Simulation summary

KN3 [R-3m]; PET-MAD-S 1.6 (machine-learned potential) (remark: without LO-TO splitting); top optical phonon: 2181 cm-1; vs experiment: KN3 (I4/mcm): highest zone-centre phonon = 2030 cm⁻¹ (powder, IR spectroscopy)
ordered CdSe0.2Te0.8 [#160], biaxially strained by -1% in the (0001) plane; r2SCAN (remark: without LO-TO splitting); top optical phonon: 185 cm-1
SrPbN2 [#122]; PET-OMat-S+D3(BJ) (machine-learned potential) (remark: without LO-TO splitting); top optical phonon: 522 cm-1
KRbLaSbSe4 [P2/m]; PET-OMat-S (machine-learned potential) (remark: without LO-TO splitting); top optical phonon: 169 cm-1
Ru2AlSi2 [P-3m1]; AM05 (remark: without LO-TO splitting); top optical phonon: 394 cm-1
Ga2Al3P5 [Imm2]; PBEsol (remark: without LO-TO splitting); top optical phonon: 444 cm-1
InAl2GaBAs5 [#8], biaxially strained by +3% in the (001) plane; HSE06 (remark: without LO-TO splitting); top optical phonon: 591 cm-1
PbCdSnS3 [#156]; PET-OMat-S (machine-learned potential) (remark: without LO-TO splitting); top optical phonon: 228 cm-1
CaInGaTe2S2 [#1]; PBEsol (remark: without LO-TO splitting); top optical phonon: 342 cm-1
SrB2HfO6 [#167]; SevenNet-l3i5 (machine-learned potential) (remark: without LO-TO splitting); top optical phonon: 1204 cm-1
TiTe2 [R-3m]; LDA (remark: without LO-TO splitting); top optical phonon: 276 cm-1
ScZr2N2 [#71]; PBEsol (remark: without LO-TO splitting); top optical phonon: 533 cm-1